Computed values

When willemite-II N₄Si₃ is calculated with WC, the theoretical bandgap energy is 3.95 eV. Measurements on N4Si3 (amorphous) find a band gap of 5.0 eV (298 K).
We ran MS2 on As₂CdGa₂ (No. 65) (remark: doubtful) and found that its electronic density of states near the Fermi level (within about 0.2 eV) is 0.380 states/eV per atom.
We ran PBEsol0 on AlO₃Sc (No. 167) (under 15 GPa pressure) and found that its theoretical smallest valence-to-conduction band gap at the same k-point is 6.649 eV.
We ran SevenNet-0 (machine-learned potential) on AuLaO₂ (No. 194) and found that its average volume per atom is 19.7 A^3/atom.
When CdSnGe2O7 (C2) (-1% uniaxial strain along [100]) is calculated with PBEsol, the average volume per atom is 12.9 A^3/atom.
We ran PBE+D3(BJ) on AlCl₂NbP₂ (No. 10) and found that its electronic density of states near the Fermi level (within about 0.2 eV) is 0.432 states/eV per atom.
We ran MACE-MPA-0 (machine-learned potential) on ordered In₀.₅Ga₀.₅AlO₃ (No. 8) and found that its compression modulus is 150 GPa.
We ran rev-vdW-DF2 on CoFeSeTe (No. 25) ((001)-plane biaxial strain: -2.25%, cell clamped out of plane) and found that its average nearest-neighbor distance ⟨d_NN⟩ is 2.327 Å, its shortest bond length from Te to its first coordination sphere is 2.458 Å and its d_max from Te to its first coordination shell is 2.464 Å.
When a 2D sheet of HfO₂ is calculated with revPBE, the average electron effective mass is 1.44 m₀.
When ordered Ge₀.₇₅Si₀.₂₅ (No. 8) (under biaxial strain of -3% in the (001) plane) is calculated with PBEsol, the mean in-plane stress σ_∥ (positive = tensile) is -5.105 GPa.
When γ-NOTa is calculated with MACE-MPA-0 (machine-learned potential), the average volume per atom is 13.9 A^3/atom. Experimentally, it has a volume of 13.51 Å³/atom (diffraction).
We ran PBE on ZrC2 (I41/amd) and found that its electronic density of states near the Fermi level (within about 0.2 eV) is 0.606 states/eV per atom.
We ran LAK on AsLi (No. 123) and found that its ρ × λ parallel to the c axis is 30.19 10⁻¹⁶ Ω m².
We ran r2SCAN on TaNb2WRu2 (P4mm) (+0.75% biaxial strain in the (110) plane) and found that its average volume per atom is 16.3 A^3/atom.
We ran PBEsol on PSn₂ (No. 141) (under biaxial strain of +1.5% in the (001) plane) and found that its strain perpendicular to the (001) plane is -1.062 %.
When SnHf2N4 (Imma) is calculated with PBE, the average electron effective mass is 0.30 m₀.
When ordered Sb₂Se₀.₅Te₂.₅ (No. 1) is calculated with PBE+D3(BJ) (remark: doubtful: it relaxed to a cell whose proportions differ from the given one's by over 8%), the compression modulus is 40 GPa.
When S₂SnZn (No. 187) is calculated with HSE06, the theoretical bandgap energy is 0.91 eV.
We ran PBE on LaO₈Ta₂Y (No. 3) (under biaxial strain of +0.8% in the (001) plane) (remark: doubtful: the k-points may have missed a band edge, or a crossing of bands) and found that its average electron effective mass is 1.74 m₀.
When L1₁-ordered CuPt (under biaxial strain of +1% in the (0001) plane) is calculated with PBE, the electronic density of states near the Fermi level (within about 0.2 eV) is 0.458 states/eV per atom, the mean Fermi speed is 6.918 10⁵ m/s and the mean in-plane stress σ_∥ (positive = tensile) is 3.317 GPa.
When a 2D sheet of O₅V₂ (ε_xx = +2.4%, other strain components zero, x ∥ shortest lattice vector) is calculated with PBE, the conduction band minimum below the vacuum level is 6.70 eV.
When AlNbO₈TaY (No. 3) is calculated with PBEsol, the average volume per atom is 11.4 A^3/atom.
When ScGa2AlN4 (P-42m) is calculated with LDA (VWN), the theoretical smallest valence-to-conduction band gap at the same k-point is 2.933 eV.
We ran rev-vdW-DF2 on WMoSeTe3 (P3m1) (-1% biaxial strain in the (0001) plane) and found that its strain perpendicular to the (0001) plane is 0.476 %.